Computed values

According to PBEsol, Cu3YSi2 (No. 65) (remark: without LO-TO splitting) has a highest zone-center phonon of 399 cm-1. According to HISS+SOC, ThK2Sb2 (No. 164) (remark: without LO-TO splitting) has a highest zone-center phonon of 148 cm-1. At the HSE06 level, AuCuTlRbI4 (No. 5) (+1% strain along [100], no Poisson relaxation) (remark: without LO-TO splitting) shows a highest zone-center phonon of 243 cm-1. At the HSE06 level, L11 PtCu (R-3m) (+4.5% biaxial strain in the (11-20) plane) (remark: without LO-TO splitting) shows a highest zone-center phonon of 171 cm-1. According to rigid-ion Morse (force field), rock-salt zinc oxide (uniaxial strain ε = -0.5% along [001]) (remark: without LO-TO splitting) has a highest zone-center phonon of 352 cm-1. Experiment gives ZnO (P63mc) a highest zone-centre phonon of 552 cm⁻¹ (the silent B1 mode, at 10 K, by inelastic neutron scattering, on a single crystal). At the PET-OMAD-S (machine-learned potential) level, Ag3PO4 (silver phosphate) (No. 164) (uniaxial strain ε = +1% along [11-20]) (remark: without LO-TO splitting) shows a highest zone-center phonon of 967 cm-1. At the PBEsol level, PtTa5 (No. 65) (remark: without LO-TO splitting) shows a highest zone-center phonon of 188 cm-1. According to PBEsol, L21 AlCo2Ta (uniaxial strain ε = -2.25% along [110]) (remark: without LO-TO splitting) has a highest zone-center phonon of 344 cm-1.